First-principles data

Within AM05, B20-type MnGe (collinear uudd ordering) is found to have a magnetic moment per atom of 0.00 μB per atom. In experiments on MnGe (B20, P213), the saturation moment per atom is 0.95 μB (in a saturating field, 5 K, approximate; field-induced technical saturation above about 13 T, helimagnet, magnetization curves).
MnFeGe2 (P4/mmm) (P4/mmm site ordering, fraction of unlike pairs = 33%) was studied in BEEF-vdW, where its magnetic moment per atom equals 0.17 μB per atom.
NbCo2 (P63/mmc) was studied in WC, where its magnetic moment per atom equals 0.22 μB per atom.
Within PBEsol+SOC, C4H16Cl4FeN2 (P21/c) is found to have a magnetic moment per atom of 0.15 μB per atom.
Co4AgAl5 (P4/mmm) was studied in PBEsol+SOC, where its magnetic moment per atom equals 0.00 μB per atom.
TlCrF6 (R-3) (biaxially strained by -0.75% in the (0001) plane) was studied in r2SCAN+rVV10, where its magnetic moment per atom equals 0.38 μB per atom.
Within r²SCAN, RbCuMnTe2 (I-4m2) is found to have a magnetic moment per atom of 1.00 μB per atom.
Co4Al3Ge (Pmmm) (uniaxial strain ∥ [001]: -1%) was studied in WC, where its magnetic moment per atom equals 0.16 μB per atom.
Within rSCAN, CoGaGe (P4/nmm) (biaxially strained by -2.4% in the (001) plane) is found to have a magnetic moment per atom of 0.18 μB per atom.
Pt2Pd2Fe5 (C2/m) was studied in r²SCAN, where its magnetic moment per atom equals 1.88 μB per atom.
L10 NiFe was studied in HSE06, where its magnetic moment per atom equals 1.80 μB per atom. In the lab, Fe0.5Ni0.5 (alloy, Fm-3m) shows a saturation moment per atom of 1.65 μB (magnetisation).
Within r²SCAN, RbNiF3 (Pm-3m) (fixed KNiF3 cell) is found to have a magnetic moment per atom of 0.00 μB per atom. As measured, unstrained RbNiF3 (6H hexagonal perovskite, P63/mmc) has a saturation moment per atom of 0.152 μB (4.2 K).
pyrochlore Lu2V2O7 (Fd-3m) (at 6 GPa) was studied in vdW-DF2, where its magnetic moment per atom equals 0.18 μB per atom. As measured, Lu2V2O7 (pyrochlore, Fd-3m) at ambient pressure has a saturation moment per atom of 0.169 μB (4.2 K).
CoSnO3 (R-3) (-3% uniaxial strain along [0001]) was studied in HSEsol, where its magnetic moment per atom equals 0.60 μB per atom.
CaLa2RhO6 (R-3) ((0001) plane strained biaxially by -2.25%, remaining dimensions unchanged) was studied in HSE06, where its magnetic moment per atom equals 0.10 μB per atom.
Ni7Li3 (C2/m) was studied in PBEsol, where its magnetic moment per atom equals 0.29 μB per atom.
Within revTPSS, RbCr5S8 (C2/m) (biaxially strained by +1.5% in the (001) plane) is found to have a magnetic moment per atom of 1.07 μB per atom.
Pr2CoCrO6 (R-3) was studied in PBEsol+U+SOC, where its magnetic moment per atom equals 0.68 μB per atom.
Within PBEsol, MgVO2 (C2/m) is found to have a magnetic moment per atom of 0.00 μB per atom.
Ca2RhZnO6 (C2/m) (under an applied pressure of 10 GPa) was studied in WC, where its magnetic moment per atom equals 0.24 μB per atom.
FePt6Cd (P4/mmm) was studied in r2SCAN+SOC, where its magnetic moment per atom equals 0.56 μB per atom.
CoPtPd2 (Pmm2) was studied in WC, where its magnetic moment per atom equals 0.74 μB per atom.
Within vdW-DF2, SrCuMnGe2 (C2) (remark: not the ground state) is found to have a magnetic moment per atom of 0.38 μB per atom.
Nb2FeIr (P4/mmm) was studied in r²SCAN (remark: doubtful), where its magnetic moment per atom equals 0.51 μB per atom.